First-principles data

Fe₃NiP₂ (Pmn2₁), (100)-oriented surface, slab thickness = 3.5 Å by WC → electron work function 4.42 eV
ThCr2Si2-type As₂BaRh₂, (101)-oriented surface, slab thickness = 7.7 Å by PBEsol → electron work function 3.81 eV
Cu3Au-type Pt₃Ti, (111)-oriented surface, slab thickness = 6.8 Å by optB88-vdW → electron work function 5.39 eV; vs experimental value: work function = 5.02 eV (single crystal, (111) face, ultraviolet photoelectron spectroscopy)
CGe₄Si₂Sn₃ (Imm2), (100)-oriented surface, slab thickness = 8.0 Å by PBEsol → electron work function 4.51 eV
ordered PtGe₀.₅Si₀.₅ (Pmc2₁), (010)-oriented surface, slab thickness = 11.9 Å by revPBE → electron work function 4.39 eV
CeGeNi₂Si (I4mm), (100)-oriented surface, slab thickness = 4.1 Å by PBE → electron work function 3.85 eV
PdNiGe2 (Pmn21), (100) surface, 3.5 Å film by PBE → electron work function 4.78 eV
CoGa₃ (P4₂/mnm), (100)-oriented surface, slab thickness = 15.7 Å by PBE → electron work function 4.49 eV
Al₂NiPt (I4/mmm), (100)-oriented surface, slab thickness = 6.2 Å by r2SCAN → electron work function 4.89 eV
Pt2InAs (Pmn21), (100) surface, 7.4 Å film by revPBE → electron work function 4.42 eV
Nb2WMo2 (Fmm2), (010) surface, 6.8 Å film by PBEsol → electron work function 4.37 eV
Fe₃Ni₂, (110) slab, ~8 Å thick ({321} of the parent cubic lattice) by PBEsol → electron work function 4.47 eV